Q: What does LDA+U give for CrSBr in Pmmn?
A: The maximum local spin moment is 2.878 μ_B.
Experimentally, it has an ordered moment of 3.09 μB (orthorhombic FeOCl-type, for Cr, 1.8 K, neutron powder diffraction).